Simulation summary

* ordered Hf0.5Ti0.5Si2 [F222, orthorhombic], (110)-oriented surface, 8.5 Å film: PBE surface energy γ 2.09 J/m²
* Ce2SnSiO8 [I-4m2]: HSEsol calculated widest gap in the density of states around EF 2.892 eV, calculated electronic gap between occupied and empty levels 2.892 eV
* Cs3K9Zn2Se8 [Cm]: PBE average electron effective mass 0.28 m0
* Ga3PtY [I-4m2, tetragonal], neutral Pt vacancy (V_{Pt}), 25-atom cell: PBE D(E) averaged from about 0.4 eV below to about 0.4 eV above EF 0.394 states/eV per atom
* ordered Mg0.5Cd0.25Zn0.25S [R-3m, rhombohedral], (11-20)-oriented surface, 7.4 Å film: PBEsol calculated band-gap energy 1.10 eV
* GeSi2N4 [P21/m], (010) surface, 5.9 Å film: PBE calculated band-gap energy 1.66 eV
* Se4SnZr [P2/m, monoclinic]: LDA D(E) averaged from about 0.4 eV below to about 0.4 eV above EF 0.269 states/eV per atom
* stannous fluoride [P41212, tetragonal], substitutional In impurity at the Sn site (In_{Sn}), 1 in 8: PBE length of lattice vector a 5.247 Å, cell parameter along the c axis 8.315 Å, mean dopant-site bond length (CN = 4) 2.225 Å, atomic volume change ΔΩ/Ω0 -1.658 %
* Al2CuS4 [R3m, rhombohedral], sheet, 1 layer: PBE+D3(BJ) heat of formation -0.76 eV/atom
* hcp cobalt, (0001)-oriented surface, 7.9 Å film: PBEsol work function φ 5.09 eV [measured: work function = 5.1 eV (hcp, (0001) face, 300 K, photoemission)]
* ordered TaSnSe1.5S2.5, sheet: PBEsol heat of formation -0.64 eV/atom
* BC8 germanium: r2SCAN volume 21.1 Å³ per atom [measured: Ge (Fd-3m): volume = 22.64 Å³/atom (298 K, diffraction)]
* ordered In0.5Ga0.5As0.5Sb0.5 [P3m1, trigonal], (11-20)-oriented surface, 8.6 Å film: PET-OMat-S (machine-learned potential) surface energy γ 0.24 J/m²
* ordered Si0.5Ge0.5 [P3m1, trigonal], substitutional In impurity at the Si site (In_{Si}) (site 4 of 6), 1 in 18: MS2 calculated widest gap in the density of states around EF 0.296 eV, calculated electronic gap between occupied and empty levels 0.000 eV [measured: Si0.5Ge0.5 (alloy, amorphous): optical gap = 1.45 eV (film, hydrogenated a-Si,Ge:H, about 50 at.% Ge, glow discharge, Tauc plot)]
* CoFe2Ni [Pmmm, orthorhombic], (110)-oriented surface, 6.2 Å film: PBE magnetic moment 1.99 μ_B/atom
* BiSSbTe2 [R3m, rhombohedral], sheet, 1 layer: LDA+SOC calculated minimum direct band gap 0.525 eV
* CaPb3 [Pm-3m]: PBEsol (remark: doubtful: the cell and its end members may not have kept one structure) enthalpy of mixing ΔH_mix with respect to pure Fm-3m calcium and Fm-3m lead -355.4 meV/atom
* gallium bismuthide [P4/nmm, tetragonal], (100)-oriented surface, 7.0 Å film: BLYP D(E) averaged from about 0.2 eV below to about 0.2 eV above EF 0.572 states/eV per atom
* rutile TiO2 [P42/mnm], (110) surface, 13.0 Å film: LDA electron affinity 5.69 eV [measured: TiO2 (rutile, P42/mnm): electron affinity = 4 eV]
* Mn2PdNi [P4/mmm], (110) surface, 6.1 Å film: PBEsol magnetic moment 2.22 μ_B/atom
* SSeSn [P3m1, trigonal], sheet, 3 layers: revPBE+D3(BJ) (remark: doubtful) ionization energy 5.68 eV
* AgBr2Cl3LiNa3 [Imm2, orthorhombic]: PBEsol orientationally averaged electronic relative permittivity εr,∞ 3.282, static refractive index n(0) averaged over directions 1.812
* TiS2 [P-3m1]: LDA D(E) averaged from about 0.2 eV below to about 0.2 eV above EF 0.211 states/eV per atom, average Fermi velocity 3.779 10⁵ m/s
* C5Ta4Zr [R-3m, rhombohedral], substitutional Mn impurity at the Zr site (Mn_{Zr}), 1 in 4: PBE substitutional energy 3.56 eV